Simulation summary

GGA-PBEsol gives the (100) surface of FeCoPt (I4mm) (4.0 Å film) a magnetic moment of 1.77 μ_B/atom.
DFT-LDA predicts that a (0001)-oriented film of germanium nitride (around 8 angstroms thick, outermost nitrogen swapped out for arsenic) has an IP of 5.66 eV.
HSE06 hybrid DFT predicts that the (10-10) surface plane of CuPtF6 (R-3, #148) (film thickness 5.8 Å) has an E_vac − E_CBM of 8.91 eV.
HSE06 hybrid DFT gives the (10-10) surface plane of IrCo (P-3m1, #164) (film thickness 6.9 Å) (remark: doubtful: it includes the strain energy of another functional's geometry) an E_surf of 2.24 J/m2.
GGA-PBEsol gives a (110)-oriented film of CaMgY2 (~8 Å thick, indexed on the ordered crystal's axes, outermost Ca replaced by Na) an E_vac − E_F of 3.18 eV.
r2SCAN meta-GGA gives titanium-site magnesium in L12 TiPt3 (Pm-3m, #221) (site fraction 1/8) an a of 3.920 Å, an average nearest-neighbor distance at the 12-coordinate dopant site of 2.805 Å and a relative change in volume per atom of -0.040 %.
BLYP predicts that TiSi2C3 (Imm2, #44) (remark: doubtful: it includes the strain energy of another functional's geometry) has an E_f of -0.20 eV per atom.
HSE06 hybrid DFT predicts that ZnInAsSe (R3m, #160) has an a of 4.204 Å, a c of 20.43 Å, a calculated density of 5.321 g/cm^3, a ⟨d_NN⟩ of 2.511 Å and a smallest interatomic separation of 2.449 Å.
r2SCAN meta-GGA predicts that tantalum-site lanthanum in rhombohedral Ba2BiTaO6 (site fraction 1/4) (remark: doubtful) has an energy of substitution of 3.85 eV.
HSE06 hybrid DFT predicts that a neutral Na vacancy (next to 2 Cl and 4 H) in Na5HCl4 (I4/mmm) (30-atom cell, from the pure elements) (remark: doubtful: it includes the strain energy of another functional's geometry) has a formation energy of 2.99 eV.
GGA-PBEsol predicts that TiW2NbO8 (Imm2, #44) has a DOS near E_F (about ±0.4 eV) of 0.450 states/eV per atom, a G_VRH of 107.8 GPa, an E_VRH of 284.4 GPa, a ν (Hill average) of 0.319, an aggregate compressional wave velocity V_P of 7.148 km/s and a transverse sound velocity v_t of the polycrystalline aggregate of 3.684 km/s.
HSE06 hybrid DFT gives a neutral oxygen monovacancy in Pd6BiO8 (Fm-3m, #225) (relative to the pure elements, supercell of 30 atoms) (remark: doubtful: it includes the strain energy of another functional's geometry) a formation energy of 2.96 eV.
Experimentally, undoped YCuO2 (phase not stated) has an optical gap of 3.5 eV. HSE06 hybrid DFT gives copper-site silicon in 2H-YCuO2 (P6_3/mmc, #194) (x_Si = 12.5%) (remark: doubtful) a calculated largest spacing between adjacent energy levels near the Fermi level of 0.841 eV.
PET-MAD-S 1.6 (machine-learned potential) predicts that Nb3Ru3GeSi2 (P-62m, #189) has a C44 of 79.86 GPa, a highest Gamma-point phonon wavenumber of the calculated cell of 396.6 cm^-1, a ν (Hill average) of 0.323, an aggregate compressional wave velocity V_P of 6.043 km/s, a transverse sound velocity v_t of the polycrystalline aggregate of 3.088 km/s and a Debye temperature from elastic constants of 418.0 K.
In the lab, the (110) surface of Pt (Fm-3m) shows a work function of 5.4 eV ((110) face). r2SCAN+SOC predicts that the (110) surface plane of platinum (film thickness 9.7 Å) has an E_vac − E_F of 5.22 eV.
EV93 gives β-tridymite silica (remark: doubtful) a hole conductivity effective mass (directional harmonic mean) of 1.525 m_0.